Simulation summary

- BiK2LiF6 (R-3, No. 148): DFT-PBEsol softest optical mode frequency at q = 0 (negative if unstable) -25.74 cm⁻¹, mean high-frequency relative permittivity 2.421, directionally averaged long-wavelength refractive index 1.556, refractive index difference n_e − n_o -0.019
- Ru2Si3 (I4/mmm, No. 139): DFT (r2SCAN) average volume per atom 12.9 Å3/atom; vs observed: Ru2Si3 (P-4c2): volume 13.47 Å³/atom (diffraction)
- Sn2Au2Sr (I4/mmm, No. 139): DFT-PBEsol out-of-plane (c-axis) ρλ product 18.85 10⁻¹⁶ Ω m²
- ordered Sc0.8Ga0.2N (I4/m, No. 87): DFT (LDA) (remark: doubtful) conduction-band effective mass 0.33 m₀
- AlTl2KF6 (Fm-3m, No. 225): hybrid DFT (HSE06) mass density 5.814 g/cm3, mean nearest-neighbour distance 2.154 Å, cell length a 8.762 Å, average nearest-neighbor distance at the 6-coordinate K site 2.562 Å
- Ga6AlSb7 (I-4m2): DFT-PBEsol (remark: without LO-TO splitting) top zone-centre optical mode 330 cm⁻¹
- MoW5N6 (P3m1, No. 156): PET-OMat-S (machine-learned potential) softest optical mode frequency at q = 0 (negative if unstable) 33.19 cm⁻¹
- Cu2AgSbTe4 (I-42m, No. 121): DFT-PBEsol average volume per atom 28.7 Å3/atom
- IrSc2Mg (P4/mmm, No. 123): DFT-PBEsol mass density 6.386 g/cm3, mean nearest-neighbour distance 2.837 Å, cell length a 3.105 Å, c-axis length 8.268 Å, average nearest-neighbor distance at the 8-coordinate Ir site 2.748 Å
- ZrTiSi (I4/mmm): WC (remark: doubtful: it includes the strain energy of another functional's geometry) energy per atom referenced to the P-62m structure 24.91 meV atom⁻¹
- Mg3HgSTe3 (P3m1, No. 156): r2SCAN+rVV10 formation energy -0.92 eV/atom
- fluorite-type Sn2Pt, -1.2% biaxial strain parallel to (110): PET-OMAD-S (machine-learned potential) average volume per atom 22.2 Å3/atom; vs observed: unstrained Sn2Pt (Fm-3m): volume 22.19 Å³/atom (diffraction)
- TaTiN2 (Cmc21), on the lattice of TaWN2: hybrid DFT (HSE06) calculated E_g 0.00 eV
- Cu3Ag2Ta (P4mm, No. 99), pressurized to 16 GPa: DFT-PBEsol softest optical mode frequency at q = 0 (negative if unstable) 89.74 cm⁻¹
- Cs4Br2IClF4 (Amm2): DFT (r2SCAN) average volume per atom 31.5 Å3/atom
- InAg2Au (P4/mmm, No. 123): LAK density of states within about 0.2 eV of the Fermi energy 0.268 states/eV per atom, average v_F 12.70 10⁵ m/s
- AlYLa2O6 (R-3, No. 148): PET-OMAD-S (machine-learned potential) (remark: without LO-TO splitting) top zone-centre optical mode 637 cm⁻¹
- ordered Al0.75Ga0.25O (P1, No. 1), under uniaxial strain of +2.4% in the [001] direction, other dimensions fixed: DFT-PBEsol static dielectric constant κ 7.5
- AlIn3NP3 (Cm, No. 8): DFT (r2SCAN) softest optical mode frequency at q = 0 (negative if unstable) 59.27 cm⁻¹
- ScZr2Al6 (P6/mmm): DFT-PBEsol stiffness matrix element C33 184.6 GPa, stiffness matrix element C44 88.81 GPa, VRH Poisson's ratio 0.203, polycrystalline longitudinal sound velocity 7.200 km s⁻¹, polycrystalline transverse sound velocity 4.394 km s⁻¹, elastic Debye temperature θ_D 554.0 K
- ordered Hg0.4Zn0.6S (R3m, No. 160), uniaxially strained by +1% along [11-20]: hybrid DFT (HSE06) calculated E_g 1.56 eV
- zincblende CdO: hybrid DFT (HSE06) calculated E_g 0.76 eV; vs observed: CdO (Fm-3m): optical gap 2.5 eV (direct)
- Zn2AcPN4 (I-42m, No. 121), +1.5% biaxial strain parallel to (100): hybrid DFT (HSE06) calculated E_g 2.58 eV
- Ir2C (Pnnm, No. 58): r2SCAN+rVV10 density of states within about 0.2 eV of the Fermi energy 0.468 states/eV per atom